Calculated properties

Q: What does HSE06@PBE give for the (11-20) A-type yttrium oxide surface (5.5 Å thick film)?
A: The VBM depth below vacuum is 5.10 eV.

Task: estimate the vdW-DF-C09 result for the (100) Sn₂Ge₃ surface (#12) (12.5 Å thick hydrogen-passivated film).
Answer: VBM depth below vacuum 4.50 eV

Task: estimate the vdW-DF2 result for the (001) orthorhombic bismuth selenide surface (22.9 Å thick film).
Answer: VBM depth below vacuum 5.57 eV

Task: estimate the DFT-HSE06 result for the (010) surface of MgGeP2 (Pna21) (8.2 Å film).
Answer: VBM depth below vacuum 5.98 eV

Task: estimate the DFT-PBEsol result for the (110) chalcopyrite cadmium silicon arsenide surface (6.3 Å thick film).
Answer: VBM depth below vacuum 5.14 eV

Task: estimate the DFT-PBEsol result for the (11-20) ZrSiC₂ surface (#160) (9.9 Å thick film).
Answer: VBM depth below vacuum 3.33 eV

Q: What does r2SCAN+rVV10 give for the (10-10) surface of 2H-SiC (P63mc) (5.4 Å film, hydrogen-capped)?
A: The VBM depth below vacuum is 5.27 eV.

Task: estimate the DFT-PBE result for the (001) Li₂CrO₃ surface (#15) (4.7 Å thick film).
Answer: VBM depth below vacuum 3.43 eV

Q: What does DFT-PBE give for the (100) tetragonal lanthanum vanadate surface (#141) (3.8 Å thick film)?
A: The VBM depth below vacuum is 6.77 eV.

Q: What does HSE03 give for the (001) rutile hafnium oxide surface (8.0 Å thick film)?
A: The VBM depth below vacuum is 6.14 eV.

In experiments on AlN (P63mc), the ionisation energy is 9.5 eV (air-exposed epitaxial film, unchanged after sputter and anneal, synchrotron ARUPS).
Task: estimate the DFT-PBEsol result for the (110) rock-salt aluminum nitride surface (22.9 Å thick film).
Answer: VBM depth below vacuum 4.59 eV

Task: estimate the PW91 result for a (110)-oriented film of LiCl (lithium chloride) (about 7 Å thick, with silver in place of the outermost lithium).
Answer: VBM depth below vacuum 6.07 eV

Q: What does DFT-PBEsol give for the (11-20) ScZn₂Te₃H surface (#187) (9.7 Å thick film)?
A: The VBM depth below vacuum is 4.83 eV.

Task: estimate the DFT-r2SCAN result for the (110) ZnCdO₂ surface (#123) (6.8 Å thick film).
Answer: VBM depth below vacuum 4.71 eV

Task: estimate the DFT-PBE result for the (100) surface of GaAl2As3 (I-4m2) (6.0 Å film).
Answer: VBM depth below vacuum 5.22 eV

In the lab, CaZn2P2 (P-3m1) shows an ionisation energy of 5 eV (powder, photoelectron yield spectroscopy).
Q: What does DFT-HSE06 give for the (11-20) CaZn₂P₂ surface (#164) (4.0 Å thick film)?
A: The VBM depth below vacuum is 4.94 eV.

Task: estimate the DFT-PBEsol result for a 2D form of Mo₂S₃Te (remark: doubtful).
Answer: VBM depth below vacuum 6.06 eV

Task: estimate the DFT-r2SCAN result for the (010) In₄AlSb₅ surface (#8) (4.6 Å thick film).
Answer: VBM depth below vacuum 5.08 eV

Q: What does revPBE give for a 2D form of MoSSe (remark: doubtful)?
A: The VBM depth below vacuum is 5.87 eV.

Task: estimate the DFT-PBEsol result for the (110) YAl₂N₃ surface (#36) (5.0 Å thick film).
Answer: VBM depth below vacuum 3.51 eV

Task: estimate the DFT (LDA) result for the (10-11) silicon-XII surface (19.8 Å thick hydrogen-passivated film).
Answer: VBM depth below vacuum 4.17 eV

Q: What does HSE06@PBE give for a 2D form of HfSSe (#156) (2-layer slab)?
A: The VBM depth below vacuum is 6.14 eV.

Q: What does DFT-r2SCAN give for the (11-20) Al₂PAs surface (#160) (5.9 Å thick film)?
A: The VBM depth below vacuum is 5.67 eV.

Task: estimate the DFT-PBEsol result for the (110) chalcopyrite cadmium germanium arsenide surface (8.4 Å thick film).
Answer: VBM depth below vacuum 4.98 eV

Task: estimate the DFT-PBEsol result for a neutral S vacancy in a sheet of SnS2 (36-atom cell).
Answer: VBM depth below vacuum 5.82 eV

Q: What does DFT-r2SCAN give for the (010) surface of GeSiO4 (Cmmm) (12.3 Å film)?
A: The VBM depth below vacuum is 8.14 eV.

Task: estimate the RPBE result for v_N⁰ in a sheet of BN (boron nitride) (32-atom supercell).
Answer: VBM depth below vacuum 3.07 eV

Task: estimate the DFT-PBE result for the (100) In₂AsSb surface (#31) (4.5 Å thick film).
Answer: VBM depth below vacuum 4.96 eV

Task: estimate the DFT-PBE result for a (10-10)-oriented film of MgO (magnesium oxide) (slab thickness of about 12 Å).
Answer: VBM depth below vacuum 5.30 eV

Q: What does DFT-PBEsol give for the (010) surface plane of ZrGeO₄ (zirconium germanate) (#65) (6.7 Å thick film)?
A: The VBM depth below vacuum is 7.52 eV.

Task: estimate the HSEsol result for the (010) surface of TiSiN2O (Cc) (8.7 Å film).
Answer: VBM depth below vacuum 5.98 eV

Q: What does DFT-PBEsol give for a 2D form of tetragonal barium tetrafluorostannate (2-layer slab)?
A: The VBM depth below vacuum is 5.61 eV.